First-principles data

1. BaPtAl2 (space group R-3m): r2SCAN lattice parameter a 4.335 Å, lattice parameter c 18.36 Å, density ρ 6.440 g/cm3, average nearest-neighbor distance 2.804 Å
2. W2MoB2 (space group P4/mbm): r2SCAN lattice parameter a 6.017 Å, lattice parameter c 3.153 Å, density ρ 14.12 g/cm3, average nearest-neighbor distance 2.208 Å
3. Li2AgInCl6 (space group R3): r2SCAN lattice parameter a 6.497 Å, lattice parameter c 17.87 Å, density ρ 3.425 g/cm3, average nearest-neighbor distance 2.527 Å
4. WSi3C4 (space group Amm2), -3% biaxial strain in the (001) plane: r2SCAN lattice parameter a 2.977 Å, b 6.157 Å, lattice parameter c 9.366 Å, density ρ 6.116 g/cm3, average nearest-neighbor distance 1.878 Å, min. Si–1NN distance 1.846 Å
5. BaMn2Bi2 (space group I4/mmm), at 0.5 GPa: r2SCAN lattice parameter a 4.492 Å, lattice parameter c 14.68 Å, density ρ 7.461 g/cm3, average nearest-neighbor distance 3.010 Å; vs measured: BaMn2Bi2 (ThCr2Si2-type tetragonal, I4/mmm) at ambient pressure: a = 4.49, c = 14.687 Å (300 K, powder XRD)
6. Pb4SSe2Te (space group R3m): HSE06 lattice parameter a 4.386 Å, lattice parameter c 42.99 Å, density ρ 7.972 g/cm3, average nearest-neighbor distance 3.073 Å, min. S–1NN distance 3.014 Å, d_max from S to its first coordination shell 3.017 Å
7. L12 Cu3Al (space group Pm-3m): r2SCAN lattice parameter a 3.643 Å, density ρ 7.477 g/cm3, average nearest-neighbor distance 2.576 Å
8. C2N2 (space group Pbca), 1 GPa: HSE06+D3 lattice parameter a 5.881 Å, b 6.947 Å, lattice parameter c 6.097 Å, density ρ 1.388 g/cm3, average nearest-neighbor distance 1.152 Å, min. C–1NN distance 1.152 Å
9. HfTi2Ru3Al6 (space group Imm2): r2SCAN lattice parameter a 4.360 Å, b 13.08 Å, lattice parameter c 6.214 Å, density ρ 6.931 g/cm3, average nearest-neighbor distance 2.638 Å
10. KNa2P (space group Fm-3m): PBEsol lattice parameter a 7.170 Å, density ρ 2.091 g/cm3, average nearest-neighbor distance 3.105 Å
11. Ruddlesden-Popper Ba2SnO4 (space group I4/mmm): HSE06 lattice parameter a 4.152 Å, lattice parameter c 13.26 Å, density ρ 6.643 g/cm3, average nearest-neighbor distance 2.229 Å, min. O–1NN distance 2.058 Å, d_max from O to its first coordination shell 2.076 Å; vs measured: a = 4.14, c = 13.295 Å (K2MgF4 type); Ba2SnO4 (I4/mmm): density = 6.4 g/cm³ (nanostructure, experimental, nanocrystalline powder, hydrostatic in toluene)
12. CuNb2Sb3 (space group P-4m2): r2SCAN lattice parameter a 3.762 Å, lattice parameter c 8.409 Å, density ρ 8.577 g/cm3, average nearest-neighbor distance 2.791 Å, min. Nb–1NN distance 2.856 Å, d_max from Nb to its first coordination shell 3.009 Å
13. ordered Cd0.125Zn0.875S0.75Se0.25 (space group P3m1): r2SCAN lattice parameter a 3.893 Å, lattice parameter c 25.64 Å, density ρ 4.542 g/cm3, average nearest-neighbor distance 2.358 Å
14. I2Cl (space group P1): r2SCAN+D3(BJ) lattice parameter a 4.708 Å, b 5.385 Å, lattice parameter c 9.646 Å, density ρ 4.032 g/cm3, average nearest-neighbor distance 2.644 Å, average nearest-neighbor distance for chlorine atoms 2.533 Å
15. rocksalt TaC (space group Fm-3m): r2SCAN lattice parameter a 4.462 Å, density ρ 14.42 g/cm3, average nearest-neighbor distance 2.231 Å, min. Ta–1NN distance 2.231 Å, d_max from Ta to its first coordination shell 2.231 Å; vs measured: a = 4.455 Å (B1 (NaCl), MC_x), density = 14.65 g/cm³ (NaCl type, X-ray)
16. monoclinic WP2, (100) plane strained biaxially by -1.5%: r2SCAN lattice parameter a 8.505 Å, b 3.142 Å, lattice parameter c 7.363 Å, density ρ 9.454 g/cm3, average nearest-neighbor distance 2.376 Å, min. P–1NN distance 2.187 Å; vs measured: WP2 (alpha, monoclinic OsGe2-type, C2/m): a = 8.49, b = 3.162, c = 7.456 Å (single crystal, single-crystal X-ray diffraction, on the paper's own axes); unstrained WP2 (α, C2/m): density = 9.3 g/cm³
17. delafossite CuGaO2 (space group R-3m): r2SCAN lattice parameter a 2.966 Å, lattice parameter c 17.15 Å, density ρ 6.302 g/cm3, average nearest-neighbor distance 1.884 Å, min. O–1NN distance 1.850 Å, d_max from O to its first coordination shell 1.987 Å; vs measured: a = 2.98, c = 17.1 Å (delafossite), density = 6.034 g/cm³ (X-ray)
18. Mg5ZnO6 (space group P4/mmm), 1.5 GPa: r2SCAN lattice parameter a 2.969 Å, lattice parameter c 12.59 Å, density ρ 4.231 g/cm3, average nearest-neighbor distance 2.089 Å, min. Zn–1NN distance 2.100 Å, d_max from Zn to its first coordination shell 2.133 Å
19. B2 PdCu (space group Pm-3m): r2SCAN lattice parameter a 2.983 Å, density ρ 10.63 g/cm3, average nearest-neighbor distance 2.584 Å; vs measured: a = 2.988 Å
20. ordered Hg0.2Zn0.8Se0.2Te0.8 (space group Cm), (001) plane strained biaxially by +1.5%: HSE06 lattice parameter a 22.92 Å, b 4.402 Å, lattice parameter c 6.027 Å, density ρ 5.963 g/cm3, average nearest-neighbor distance 2.620 Å, min. Te–1NN distance 2.660 Å
21. BiSe2 (space group P-1): rVV10 lattice parameter a 4.246 Å, b 5.906 Å, lattice parameter c 7.909 Å, density ρ 6.617 g/cm3, average nearest-neighbor distance 2.677 Å
22. LaPtAs (space group I41md), +1.5% biaxial strain in the (110) plane: r2SCAN lattice parameter a 4.244 Å, lattice parameter c 15.39 Å, density ρ 9.806 g/cm3, average nearest-neighbor distance 2.732 Å, min. La–1NN distance 3.211 Å, d_max from La to its first coordination shell 3.350 Å
23. α-GeTe, uniaxial strain ∥ [11-20]: +1%: r2SCAN lattice parameter a 4.190 Å, lattice parameter c 10.99 Å, density ρ 5.934 g/cm3, average nearest-neighbor distance 2.808 Å, min. Ge–1NN distance 2.808 Å, d_max from Ge to its first coordination shell 3.301 Å; vs measured: unstrained GeTe (R3m): a = 4.173, c = 10.691 Å (300 K, diffraction), density = 6.14 g/cm³
24. MgPtO3 (space group R3c): HSE06 lattice parameter a 5.128 Å, lattice parameter c 13.65 Å, density ρ 8.569 g/cm3, average nearest-neighbor distance 2.002 Å, average bond length from Mg to its 6 closest atoms 2.067 Å